First-principles data

Task: estimate the HSE06 result for KNa2BiBr6 (R3) (under biaxial strain of +0.8% in the (0001) plane).
Answer: average volume per atom 35.0 A^3/atom

When unstrained LaCuO3 (R-3c) is measured, the volume is 11.54 Å³/atom (diffraction).
Q: What does PBEsol give for LaCuO3 (R-3c) (uniaxial strain ε = +1.2% along [0001])?
A: The average volume per atom is 11.3 A^3/atom.

Q: What does SevenNet-0 (machine-learned potential) give for Ca4H6BrCl (C2/m) (under biaxial strain of +0.75% in the (010) plane)?
A: The average volume per atom is 14.8 A^3/atom.

Task: estimate the PET-OMat-S (machine-learned potential) result for Fe6Pt4NiPd (I4/mmm).
Answer: average volume per atom 13.5 A^3/atom

Q: What does MS1 give for IrCuAl2 (Fm-3m)?
A: The average volume per atom is 13.2 A^3/atom.

Task: estimate the PBEsol result for Y4CuZn2Al (R-3m).
Answer: average volume per atom 21.6 A^3/atom

Experiment gives NiSc (Pm-3m) a volume of 15.94 Å³/atom (diffraction).
Task: estimate the AM05 result for NiSc (Cmcm).
Answer: average volume per atom 16.0 A^3/atom

Q: What does PBEsol give for Pb5Se3Te2 (Immm)?
A: The average volume per atom is 30.4 A^3/atom.

Experimentally, LaOBr (P4/nmm) at ambient pressure has a volume of 21.07 Å³/atom (diffraction).
Q: What does LDA+SOC give for LaOBr (P4/nmm) (at 0.5 GPa)?
A: The average volume per atom is 19.8 A^3/atom.

Task: estimate the PBEsol result for Y3RhZn2 (P4/mmm).
Answer: average volume per atom 21.0 A^3/atom

Q: What does r2SCAN+rVV10 give for CaVB4 (P6/mmm)?
A: The average volume per atom is 9.6 A^3/atom.

Task: estimate the r2SCAN+SOC result for Ta8AlGaGe2 (P422) (under biaxial strain of +2.4% in the (001) plane).
Answer: average volume per atom 17.3 A^3/atom